Within DFT (PBEsol), Ir2Cu(101) [No. 140] (7.1 Å film) is found to have a N(E) within ~0.2 eV of E_F of 1.109 states/eV per atom.
Ga3P2N [No. 36] was studied in DFT (PBEsol), where its average nearest-neighbor distance around P (CN = 4) equals 2.349 Å.
Within rigid-ion Morse (force field), SnO2 [No. 181] is found to have an atomic volume of 24 Å³ per atom. Measurements on SnO2 (P42/mnm) find a volume of 11.92 Å³/atom (diffraction).
A Sn substitutional on Hg in Mg2Hg [No. 62] (1 in 8) was studied in DFT (PBEsol), where its energy of substitution equals 0.4 eV.
Within MACE-MPA-0 (machine-learned potential), LaScNb2O8 [No. 5] is found to have an enthalpy of formation of -3.2 eV per atom.
Within PET-OMAD-S (machine-learned potential), ε-Au3In is found to have an atomic volume of 18 Å³ per atom. Experiment gives it a volume of 17.98 Å³/atom (diffraction).
An ultrathin sheet of MgCd3I8 was studied in PBE+D4 (remark: doubtful: it includes the strain energy of another functional's geometry), where its E_mix (reference: CdI2 and MgI2 sheets of the same type) equals 3.056 meV atom⁻¹.
TiAl4 [No. 12] was studied in DFT (PBE), where its unit cell dimension a equals 9.767 Å, its lattice parameter b equals 3.277 Å, its cell length c equals 6.845 Å, its mass per unit volume equals 3.182 g/cm³, its mean nearest-neighbour distance equals 2.710 Å and its conventional unit-cell parameter β equals 132.1 deg.
Within r²SCAN+D3(BJ)-ATM, an In substitutional on Ta in TaMoS3Te [No. 156] (1 in 4) is found to have an energy of substitution of 3.6 eV.
Within MACE-MPA-0 (machine-learned potential), a Ga substitutional on Al in PtCuAl4 [No. 97] (1 in 16) is found to have an energy of substitution of 0.2 eV.
PdPtSi2 [No. 31] was studied in MACE-MPA-0 (machine-learned potential), where its frequency of the lowest Γ-point optical mode (negative values denote imaginary frequencies) equals 47.50 1/cm.
MgSnN2(11-20) [No. 156] (6.9 Å film) was studied in HSE03, where its ionization energy equals 5.8 eV.
Within PBE0, a neutral Si vacancy defect in HfSiC2 [No. 160] (28-atom cell) (remark: doubtful: the moment doesn't fit the electron count, so bands are partly filled on this k-mesh) is found to have a calculated largest energy gap near the Fermi level of 0.572 eV, a calculated electronic gap between occupied and empty levels of 0.000 eV, a cell spin magnetic moment of 1.25 μ_B and a largest on-site spin moment of 0.188 μ_B.
Within SCAN, MgZn2Te3(11-20) [No. 156] (8.7 Å film) (remark: doubtful: it includes the strain energy of another functional's geometry) is found to have a surface energy γ of 0.3 J m-2.
P2TaNbO8 [No. 71] was studied in DFT (PBEsol) (remark: doubtful: the cell and its end members may not have kept one structure), where its mixing enthalpy with respect to Cmmm PTaO4 and Cmmm PNbO4 equals -3.843 meV atom⁻¹.
The (001) face of moganite (SiO2) (13.7 Å film) was studied in DFT (LDA) (remark: doubtful: it includes the strain energy of another functional's geometry), where its surface energy γ equals 2.3 J m-2. Experiment gives SiO2 (phase not stated) a mean surface energy of 0.287 J/m².
A neutral Sn-on-Mg antisite (site 2 of 2) in Mg2SnGeO6 [R3] (40-atom cell) was studied in DFT (PBEsol), where its average outward displacement of the defect's nearest neighbors equals 0.162 Å and its maximum change in position of a host atom equals 0.246 Å.
An ultrathin sheet of BiSbS3 [No. 8] (2 layers) was studied in hybrid DFT (HSE06) (remark: doubtful), where its ionization energy equals 6.3 eV.
w-AlN(11-20) (6.2 Å film) was studied in DFT (PBEsol), where its surface energy γ equals 2.4 J m-2.
beta-Ga2O3(100) (18.2 Å film) was studied in DFT (PBE), where its ionization energy equals 7.0 eV.
An ultrathin sheet of MoSSe [No. 156] (4 layers) was studied in PBE+D3(BJ) (remark: doubtful), where its ionization energy equals 5.8 eV.
The neutral P self-interstitial in Nb2AsP [No. 9] (32-atom cell, from the pure elements) was studied in DFT (PBEsol), where its defect formation enthalpy ΔH_f equals 2.6 eV.
Within DFT (PBEsol), hcp Al(10-10) (4.9 Å film) is found to have a N(E) within ~0.4 eV of E_F of 0.483 states/eV per atom.
In2SeS [No. 160] was studied in HSE06@PBE, where its calculated E_gap equals 1.0 eV.